C18H18Cl2F4N2Pd (P-1): theory against experiment

Volume. Calculations give 10.29 Å³/atom with r2SCAN+rVV10. In the lab it is 11.18 Å³/atom (291 K, diffraction).